Calculated properties

Task: estimate the PBEsol result for MoO8Pb2W (space group No. 82).
Answer: formation energy -1.9 eV per atom

Task: estimate the PBE result for thallium bismuth sulfide (TlBiS2) (space group No. 166) (remark: doubtful: it includes the strain energy of another functional's geometry).
Answer: formation energy -0.4 eV per atom

Q: What does PET-OMat-S+D3(BJ) (machine-learned potential) give for a sheet of WMoS4 (space group Pmmn) (1 layer)?
A: The formation energy is -0.9 eV per atom.

Task: estimate the LAK result for a sheet of Si3H (space group P-3m1) (1 layer) (remark: doubtful: it includes the strain energy of another functional's geometry).
Answer: formation energy 0.0 eV per atom

Q: What does r2SCAN give for As4Co2HfIr3Rh (space group No. 38) (remark: doubtful: it includes the strain energy of another functional's geometry)?
A: The formation energy is -0.3 eV per atom.

In experiments on MgSiO3 (R-3), the formation enthalpy is -1486.6 kJ/mol (ilmenite, 298.15 K).
Q: What does SevenNet-l3i5 (machine-learned potential) give for akimotoite (magnesium metasilicate)?
A: The formation energy is -2.7 eV per atom.

Q: What does LDA give for spinel cadmium thioaluminate (remark: doubtful: it includes the strain energy of another functional's geometry)?
A: The formation energy is -1.1 eV per atom.

Task: estimate the PBEsol+D3 result for In2SeTe (space group No. 8) (remark: doubtful: it includes the strain energy of another functional's geometry).
Answer: formation energy -0.4 eV per atom

Task: estimate the SevenNet-0 (machine-learned potential) result for Li3LaCSe (space group P3m1).
Answer: formation energy -0.5 eV per atom

Task: estimate the PBEsol result for orthorhombic ruthenium diboride.
Answer: formation energy -0.3 eV per atom

Q: What does MACE-MPA-0 (machine-learned potential) give for GeHfO8Si2 (space group No. 4)?
A: The formation energy is -2.8 eV per atom.

Experimentally, CsCdBr3 (P63/mmc) has a formation enthalpy of -1.54 eV/atom (powder, 298.1 K, solution calorimetry).
Q: What does PBE give for CsCdBr3 (space group P63/mmc) (remark: doubtful: it includes the strain energy of another functional's geometry)?
A: The formation energy is -1.4 eV per atom.